Computed values

Within r²SCAN, YSc2Ga2N5 in R3m is found to have a cell volume per atom of 11.2 Å^3/atom.
LuCu6Al6 in Immm (-1.6% biaxial strain in the (001) plane) was studied in PET-OMat-S (machine-learned potential), where its cell volume per atom equals 14.1 Å^3/atom.
ZnWO4 in P2/c ([010] axis strained uniaxially by +2%) was studied in SevenNet-l3i5+D3(BJ) (machine-learned potential), where its cell volume per atom equals 11.4 Å^3/atom. When unstrained ZnWO4 (P2/c) is measured, the volume is 11.03 Å³/atom (diffraction).
Ga2AlN3 in P3m1 (P3m1 atomic arrangement with 17% mixed pairs) was studied in GGA-PBEsol, where its cell volume per atom equals 11.1 Å^3/atom.
AlB5N5Sb in Cm was studied in PET-OMat-S+D3(BJ) (machine-learned potential), where its cell volume per atom equals 13.3 Å^3/atom.
ordered Mg0.5Zn0.5O in P4/mmm was studied in PET-OMAD-S+D3(BJ) (machine-learned potential), where its cell volume per atom equals 9.3 Å^3/atom.
Within RPBE, InGaAs2 in P3m1 is found to have a cell volume per atom of 27.5 Å^3/atom.
Within GGA-PBE, AlAg in C2/m (+0.5% biaxial strain in the (100) plane) is found to have a cell volume per atom of 17.0 Å^3/atom. Experimentally, unstrained AlAg (R-3m) has a volume of 17.18 Å³/atom (diffraction).
Cs2TiBr3I3 in R3m was studied in SevenNet-l3i5 (machine-learned potential), where its cell volume per atom equals 42.0 Å^3/atom.
Mo4SSe7 in Cm (at 4 GPa) was studied in r2SCAN+rVV10, where its cell volume per atom equals 19.0 Å^3/atom.
Within r²SCAN, HfZrTiSiO8 in P2 (+1% biaxial strain parallel to (100)) is found to have a cell volume per atom of 12.0 Å^3/atom.
Within PBE+D4, AgHF2 in R-3m is found to have a cell volume per atom of 14.4 Å^3/atom.
HfZrCl8 in P2 (-0.75% biaxial strain in the (001) plane) was studied in PET-OMAD-S+D3(BJ) (machine-learned potential), where its cell volume per atom equals 25.2 Å^3/atom.
Cr3C2N in P-62m (-0.8% biaxial strain parallel to (0001)) was studied in AM05 (remark: doubtful), where its cell volume per atom equals 7.8 Å^3/atom.
β-GaSe was studied in DFT-LDA, where its cell volume per atom equals 23.6 Å^3/atom. Measurements on it find a volume of 24.13 Å³/atom (diffraction).
CoNiGe2 in Pmm2 was studied in GGA-PBE, where its cell volume per atom equals 13.1 Å^3/atom.